Calculated properties

According to r²SCAN, CaCoH6K (space group #216) has a formation energy of -0.4 eV per atom.
At the GGA-PBEsol level, As4B3Ga (space group #164) shows a lowest optical phonon at the zone centre (negative if imaginary) of -38.36 cm⁻¹.
At the mBEEF level, Ga3AlSbAs3 (space group Amm2) shows a volume of 24 Å³ per atom.
Measurements on unstrained InTaO4 (P2/c) find a highest zone-centre phonon of 829 cm⁻¹ (powder, Raman scattering). According to GGA-PBEsol, wolframite InTaO4 (space group P2/c) (+1% uniaxial strain along [010]) (remark: without LO-TO splitting) has a highest zone-center phonon frequency of 798 cm⁻¹.
According to rVV10, titanium disulfide (space group #186) has a lowest optical phonon at the zone centre (negative if imaginary) of 24.81 cm⁻¹.
When LiH (Fm-3m) is measured, the volume is 8.16 Å³/atom (diffraction). According to PET-OMat-S (machine-learned potential), lithium hydride (space group #160) has a volume of 8 Å³ per atom.
According to HSEsol, Y3AlHf2N4 (space group Cm) has a calculated band gap of 0.0 eV.
In the lab, unstrained LiNbO3 (R-3) shows a = 5.212, c = 14.356 Å (diffraction). In the lab, unstrained LiNbO3 (R3c) shows a density of 4.63 g/cm³ (single crystal). At the r²SCAN level, ilmenite-type lithium niobate (space group #148) ((0001)-plane biaxial strain: -0.5%) shows a lattice constant a of 5.183 Å, a lattice constant c of 14.24 Å, a density of 4.446 g/cm³, a mean distance to the nearest neighbour of 1.931 Å, a shortest distance from Li to its first shell of neighbours of 2.130 Å and a longest distance from Li to its first shell of neighbours of 2.242 Å.
According to DD-r²SCANH, Zn2SSe (space group P3m1) (at 4 GPa) has a calculated band gap of 3.3 eV.
At the HSE level, Al2Ru5 (space group #166) shows a net magnetic moment of 0.8 μB per atom.
According to OFR2, Na2RaS4Si (space group #121) has a volume of 25 Å³ per atom.
According to GGA-PBEsol, ordered CuIn0.5Al0.5Se2 (space group #82) has a density of 5.347 g/cm³, a mean distance to the nearest neighbour of 2.423 Å, a lattice constant a of 5.663 Å, a lattice constant c of 11.32 Å and a mean distance from the Al site to its 4 nearest neighbours of 2.419 Å.
According to r²SCAN, NbNiSn (space group #216) (pressure: 1.5 GPa) has a lowest optical phonon at the zone centre (negative if imaginary) of 196.1 cm⁻¹.
At the vdW-DF-C09 level, Al3AuPd2 (space group #123) shows a density of states within about 0.2 eV of the Fermi level of 0.256 states/eV per atom.
At the GGA-PBEsol level, AuBaLaO4 (space group #107) shows a lowest optical phonon at the zone centre (negative if imaginary) of -76.83 cm⁻¹.
According to HISS, Au3PbSr2 (space group #166) (at the lattice parameters of Sr2Au3Ge) (remark: doubtful) has a density of states within about 0.2 eV of the Fermi level of 0.341 states/eV per atom.